{"formula": "PbHg₄SSe₄", "sg": "R3m", "xc": "MACE-MPA-0 (machine-learned potential)", "cell volume per atom [A^3/atom]": 25.0}
{"formula": "1T-TaTe2", "sg": "P-3m1", "xc": "r²SCAN+D3(BJ)", "cell volume per atom [A^3/atom]": 27.2, "lab value": "TaTe2 (C2/m): volume 26.32 Å³/atom (diffraction)"}
{"formula": "ordered Mg₀.₅Zn₀.₅Se", "sg": "R3m", "xc": "r2SCAN meta-GGA", "cell volume per atom [A^3/atom]": 24.5}
{"formula": "CdZn₂Se₃", "sg": "P3m1", "xc": "MACE-MPA-0 (machine-learned potential)", "cell volume per atom [A^3/atom]": 25.8}
{"formula": "BaMgZn₂", "sg": "R3m", "case": "-1% [0001] uniaxial strain", "xc": "HSE06 hybrid DFT", "cell volume per atom [A^3/atom]": 28.2}
{"formula": "ordered Ga₀.₅Al₀.₅P₀.₂₅As₀.₇₅", "sg": "P3m1", "case": "+2% [0001] uniaxial strain", "xc": "DFT (PBEsol)", "cell volume per atom [A^3/atom]": 22.4}
{"formula": "BiSeCl", "sg": "P21/m", "xc": "r²SCAN+D3(BJ)", "cell volume per atom [A^3/atom]": 30.0}
{"formula": "Ru₇Co", "sg": "Fm-3m", "xc": "DFT-LDA", "cell volume per atom [A^3/atom]": 12.8}
{"formula": "Ca2ScNbO6", "sg": "P4/mmm", "xc": "PET-OMat-S (machine-learned potential)", "cell volume per atom [A^3/atom]": 13.3}
{"formula": "AlPb2NbO6", "sg": "Amm2", "xc": "MACE-MPA-0 (machine-learned potential)", "cell volume per atom [A^3/atom]": 13.0}
{"formula": "IrWO4", "sg": "I41md", "xc": "CHGNet 0.3.0 (machine-learned potential)", "cell volume per atom [A^3/atom]": 11.6}
{"formula": "ordered Hf₀.₅Ti₂.₅GaO", "sg": "Amm2", "xc": "DFT (PBEsol)", "cell volume per atom [A^3/atom]": 13.6}